formula  space group  case  method  result  measured
Ta<sub>2</sub>AlC MAX phase  -  -3% biaxial strain in the (11-20) plane, other dimensions held  r²SCAN  mean distance to the nearest neighbour 2.292 Å; shortest distance from C to its first shell of neighbours 2.137 Å; longest distance from C to its first shell of neighbours 2.154 Å  -
thortveitite (Sc2Si2O7)  C2/m  +3% biaxial strain in the (100) plane  rigid-ion Morse (force field)  volume 12.1 Å³ per atom  unstrained Sc2Si2O7 (C2/m): volume 11.47 Å³/atom (diffraction)